## CaB₄O₇ [P2₁/c, No. 14]
GGA-PBEsol results
lattice constant a: 7.822 Å
lattice constant b: 9.863 Å
lattice constant c: 14.399 Å
cell angle β: 121.19 degrees

## hcp Gd [P63/mmc]
r2SCAN+D4 results
lattice constant a: 3.627 Å
lattice constant c: 5.886 Å
experiment: a = 3.63, c = 5.78 Å (cph)

## KAg₁₁V₄O₁₆ [Pbca, No. 61]
r2SCAN+D3 results
formation energy: -1.35 eV per atom

## half-Heusler MnPtSn
r2SCAN+D4 results
magnetic moment: 1.31 μB per atom
experiment: saturation moment per atom 1.17 μB (C1b)

## trippkeite (CuAs₂O₄)
BEEF-vdW results
remark: in its own antiferromagnetic order
magnetic moment: 0.00 μB per atom
experiment: net moment 0.15 μB/atom (at 1.85 K, by SQUID magnetometry, on randomly oriented crystals)

## Cu₂NiSn [Fm-3m, No. 225]
B3LYP results
volume: 14.5 Å³ per atom
experiment: volume 13.26 Å³/atom (diffraction)

## NaSc(SeO3)2 [Pnma]
r2SCAN+rVV10 results
cohesive energy: 4.69 eV per atom

## Y-211 (BaY₂CuO₅)
revPBE results
electronic permittivity: 6.07

## defect chalcopyrite CdIn₂Te₄ [I-4, No. 82], using the r2SCAN-rVV10 relaxed structure
G0W0@r2SCAN results
theoretical band gap: 1.90 eV
experiment: band gap 1.15 eV (293 K, indirect, unpolarized, optical absorption)

## scheelite-type CaMoO₄ [I4₁/a, No. 88]
HSEsol results
bulk modulus: 86 GPa
experiment: bulk modulus 81.5 GPa (powellite (scheelite type), K' fixed at 4, high-pressure X-ray diffraction)

## Sb2O3 [Fd-3m]
r2SCAN+D3 results
lattice constant a: 11.119 Å
experiment: a = 11.152 Å (senarmontite, cubic, 299 K)

## alpha-CsCl [Pm-3m]
r2SCAN-L results
lattice constant a: 4.118 Å
experiment: a = 4.11 Å (CsCl type, form stable below 445 C)

## CuP₂ [P2₁/c, No. 14], structure relaxed at the r²SCAN level
GLLB-SC results
theoretical band gap: 1.49 eV
experiment: band gap 1.51 eV (optical absorption edge at room temperature)

## LaB6 [Pm-3m]
LDA results
volume: 9.8 Å³ per atom
experiment: volume 10.26 Å³/atom (diffraction)

## Th3P4-type La₃Te₄
r2SCAN+D4 results
formation energy: -1.87 eV per atom

## D022 NbAl3 [I4/mmm]
MACE-MPA-0 (a learned potential that was trained on PBE), at its own relaxed structure and not DFT's results
volume: 15.5 Å³ per atom

## tetragonal CsAuCl₃ perovskite
r²SCAN results
lattice constant a: 7.456 Å
lattice constant c: 10.979 Å
experiment: a = 7.49, c = 10.87 Å (tetragonal perovskite superlattice)

## CeB₄ [P4/mbm, No. 127]
optB88-vdW results
lattice constant a: 7.187 Å
lattice constant c: 4.088 Å
experiment: a = 7.208, c = 4.091 Å

## tetragonal Fe₂B [I4/mcm, No. 140]
r2SCAN+D4 results
lattice constant a: 5.074 Å
lattice constant c: 4.223 Å
experiment: a = 5.132 Å (tetragonal)

## HgCr2S4 [Fd-3m]
GGA-PBE results
magnetic moment: 0.86 μB per atom
experiment: saturation moment per atom 0.757 μB (spinel, 4 K)

## cubic EuF₂
PBE0 results
spin moment of Eu: 6.82 μB

## CaCuP2O7 [P21/c]
revPBE+D3 results
volume: 11.8 Å³ per atom
experiment: volume 11.77 Å³/atom (diffraction)

## monoclinic CuF2 [P21/c]
r2SCAN+U results
spin moment of Cu: 0.80 μB
experiment: ordered moment 0.75 μB (monoclinic distorted rutile, for Cu, neutron powder diffraction)

## sapphire (Al₂O₃)
optB86b-vdW results
longitudinal speed of sound: 10.7 km/s
transverse speed of sound: 6.26 km/s
Debye temperature: 1005 K
experiment: longitudinal speed of sound 11.15 km/s (α, acoustic velocity for backward Brillouin scattering), transverse speed of sound 6.4 km/s (corundum), Debye temperature 1030 K (corundum, 298 K, from elastic constants, from room-temperature elastic moduli)